FeZn2Cu (space group P4/mmm) by PET-OMat-S (machine-learned potential) → compression modulus 114 GPa
LuInTe2 (space group R3m) by DFT (PBEsol) → formation energy per atom -0.86 eV/atom
body-centered cubic Mo, -0.8% biaxial strain in the (110) plane by PET-OMAD-S (machine-learned potential) → mean atomic volume 15.2 Å3/atom [lab value: unstrained Mo (Im-3m): volume = 15.57 Å³/atom (diffraction)]
Al<sub>3</sub>B<sub>2</sub>P<sub>3</sub>As<sub>2</sub> (space group #160) by DFT-LDA (remark: doubtful: the gap is so narrow that the bands may be inverted) → direction-averaged hole mass m<sub>h</sub> (harmonic mean) 0.344 mₑ
NaPbTeF (space group P4/nmm), at 6 GPa by r2SCAN meta-GGA → a-axis length 4.299 Å, cell length c 9.497 Å, mass per unit volume 7.131 g/cm³, avg. NN distance r<sub>NN</sub> 2.734 Å, ⟨d⟩ from the Na site to its 8 NNs 2.992 Å
rock-salt InSe (space group Fm-3m), +0.75% biaxial strain in the (001) plane by PET-OMAD-S (machine-learned potential) (remark: without LO-TO splitting) → ω<sub>max</sub>(Γ) 109 1/cm [lab value: unstrained InSe (gamma (layered), R3m): highest zone-centre phonon = 227 cm⁻¹ (Raman)]
K<sub>2</sub>CdSiSe<sub>4</sub> (space group #82) by r2SCAN meta-GGA → mean atomic volume 30.0 Å3/atom
Cu2GeSe3 (space group P31m) by AM05 → electronic density of states near the Fermi level (within about 0.4 eV) 0.467 states/eV per atom